2H-silicon carbide (#186), +1.2% uniaxial strain along [0001] / PET-MAD-S 1.6 (machine-learned potential) / energy difference ΔE with respect to the unstrained lattice 2.234 meV/atom / σ (uniaxial, tension positive) 5.741 GPa
hcp lanthanum, at 2 GPa / PBEsol / cell volume per atom 32.0 Å3/atom [lab value: La (Fm-3m) at ambient pressure: volume = 37.13 Å³/atom (diffraction)]